With HSEsol, we obtain for Ti3Ru3Ni2Al2 in Amm2 a calculated energy band gap of 0.0 eV.

Calculations on Cd<sub>5</sub>STe<sub>3</sub>Se in Cm with DFT (r2SCAN) yield a Se–neighbour distance averaged over the 6 closest atoms of 2.919 Å and a Te–neighbour distance averaged over the 6 closest atoms of 3.020 Å.

Measurements on CeC2 (I4/mmm) find a work function of 2.49 eV. Calculations on a (110) slab of tetragonal CeC<sub>2</sub> in I4/mmm (7.9 Å film) with DFT (PBEsol) yield a work function Φ of 2.8 eV.

Calculations on nitrogen incorporated on the oxygen sublattice (N<sub>O</sub>) (site 1 of 4) in CdSn<sub>3</sub>O<sub>4</sub> in P2<sub>1</sub>/m (1 in 16) with HSE06+D3(BJ) yield a calculated largest gap near E<sub>F</sub> of 0.590 eV and a calculated electronic gap between occupied and empty levels of 0.000 eV.

Calculations on a neutral Se vacancy (6-fold site) in Mg2Al2Se3Te2 in P-3m1 (36-atom cell) with HSE06+D3(BJ) yield a calculated largest gap near E<sub>F</sub> of 1.381 eV and a calculated electronic gap between occupied and empty levels of 0.259 eV.

Calculations on Ti<sub>4</sub>MoAl<sub>3</sub> in Cm with DFT (r2SCAN) yield an a-axis lattice constant of 9.919 Å, a b of 9.190 Å and a unit cell dimension c of 2.830 Å.

Calculations on barium incorporated on the cesium sublattice (Ba<sub>Cs</sub>) in CsTlIn<sub>2</sub>I<sub>4</sub> in P2/m (1 in 4) with DFT (r2SCAN) yield a substitution energy of -0.1 eV.

Calculations on a thin (100)-oriented layer of ZrRh<sub>2</sub> (about 11 Å thick, with Ru for the outermost Rh) with DFT (PBEsol) yield a calculated energy band gap of 0.0 eV.

With PBEsol+D3, we obtain for a (11-20) slab of wurtzite CdO in P6<sub>3</sub>mc (5.4 Å film) an electron affinity of 4.9 eV.

Calculations on a (0001) film of FeCo4 (about 8 Å thick ({111} on the underlying cubic axes)) with DFT-LDA yield a net spin moment of 1.9 μB/atom.

With DFT (r2SCAN), we obtain for a (100) slab of MgZn<sub>2</sub>S<sub>2</sub>Te in Imm2 (6.0 Å film) an IP of 5.4 eV.

With r2SCAN+rVV10, we obtain for CoCl3 in P-31m a cell volume per atom of 20 Å^3/atom.

Calculations on CsInF3 in R-3 with DFT (r2SCAN) yield a stiffness matrix element C33 of 47.06 GPa, a stiffness matrix element C44 of 13.03 GPa and a ν (Hill average) of 0.434.

With DFT (PBEsol), we obtain for molybdenum incorporated on the titanium sublattice (Mo<sub>Ti</sub>) in orthorhombic YTiO<sub>3</sub> (1 in 8) (remark: doubtful: the cell isn't fully relaxed) a substitution energy of 3.7 eV.

With r2SCAN+rVV10, we obtain for PtNi2Te3SeS2 in P1 a ΔE<sub>f</sub> of -0.3 eV per atom.

Calculations on Cs<sub>2</sub>Na<sub>4</sub>CuAgO<sub>4</sub> in Cmmm with DFT (PBEsol) (remark: doubtful: it relaxed to a cell whose proportions differ from the given one's by over 8%) yield a cell volume per atom of 18 Å^3/atom.

Calculations on iodine incorporated on the sulfur sublattice (I<sub>S</sub>) (site 1 of 3) in Ga<sub>4</sub>TeS<sub>3</sub> in Cm (1 in 12) with r2SCAN+D4 yield a calculated largest gap near E<sub>F</sub> of 1.392 eV and a calculated electronic gap between occupied and empty levels of 0.000 eV.

With DFT (r2SCAN), we obtain for Cs2Pb2STe2 in C2/m an effective mass of electrons of 0.65 m₀.

With DFT (r2SCAN), we obtain for La<sub>2</sub>NiSb in Pnma a calculated energy band gap of 0.0 eV.

With hybrid DFT (HSE06), we obtain for molybdenum incorporated on the aluminum sublattice (Mo<sub>Al</sub>) in cubic double perovskite Sr<sub>2</sub>AlNbO<sub>6</sub> (1 in 4) (remark: doubtful: it includes the strain energy of another functional's geometry) a substitution energy of 4.1 eV.

With WC, we obtain for Pb<sub>4</sub>AsSbBr<sub>2</sub> in P2/m a calculated electronic gap between occupied and empty levels of 0.000 eV.

With PBEsol+DMFT, we obtain for phosphorus incorporated on the sulfur sublattice (P<sub>S</sub>) (next to 2 Mo and 1 V) in V<sub>2</sub>TiMoS<sub>8</sub> in Pmm2 (6.25% P) a maximum PM-phase persistent d-shell moment of 0.672 μB and a largest instantaneous d-shell magnetic moment of 1.837 μB.

In experiments on undoped Al2SiO5 (Pnma), the band gap is 9.1 eV (single crystal, XPS valence edge plus core-level electron energy loss onset). Calculations on V substituting for Si in sillimanite (Al2SiO5) in Pnma (1 in 4) with hybrid DFT (HSE06) (remark: doubtful) yield a calculated largest gap near E<sub>F</sub> of 3.047 eV.

With r2SCAN+D3(BJ)-ATM, we obtain for Sr<sub>2</sub>Mg<sub>5</sub>Si<sub>3</sub> in P4mm an electronic DOS in a window of about ±0.4 eV centered on the Fermi energy of 0.245 states/eV per atom.